Computed values

PBE0@PBE gives Ga2InN3 (space group R3) (under biaxial strain of +1.2% in the (0001) plane) a calculated band-gap energy of 2.32 eV.

r²SCAN predicts that PtTi3Si4 (space group Pm) (uniaxial [001] strain of -4.5%) has a DOS within ~0.2 eV of EF of 0.574 states/eV per atom, a strain-induced change in total energy of 9.268 meV atom⁻¹ and a uniaxial stress (tension positive) of -4.335 GPa.

GGA-PBEsol predicts that hexagonal Li3P (under biaxial strain of +1% in the (0001) plane) has a mean atomic volume of 14.9 Å³ per atom. Experimentally, unstrained Li3P (P63/mmc) has a volume of 14.63 Å³/atom (167 K, diffraction).

MACE-MPA-0 (machine-learned potential) gives Pb3Sn3Si2 (space group P3m1) (uniaxial [1-100] strain of -1%) a mean atomic volume of 33.5 Å³ per atom.

optB88-vdW predicts that rock-salt AlP has a mean atomic volume of 16.5 Å³ per atom.

HSE gives SnCdAs2 (space group R-3m) a calculated band-gap energy of 0.00 eV. Experimentally, SnCdAs2 (chalcopyrite, I-42d) has a band gap of 0.26 eV (298 K).

GGA-PBEsol predicts that ZrHf2SiO8 (space group I-4m2) (remark: doubtful) has a longest O bond length in the first coordination shell of 2.054 Å.

GGA-PBEsol predicts that Mn3Mg2LiO8 (space group R3m) (under biaxial strain of -2.4% in the (0001) plane) has a DOS within ~0.4 eV of EF of 0.190 states/eV per atom, a highest spin magnetic moment among all atomic sites of 2.468 μB, a strain-induced change in total energy of 12.43 meV atom⁻¹ and a mean in-plane stress σ∥ (positive = tensile) of -8.349 GPa.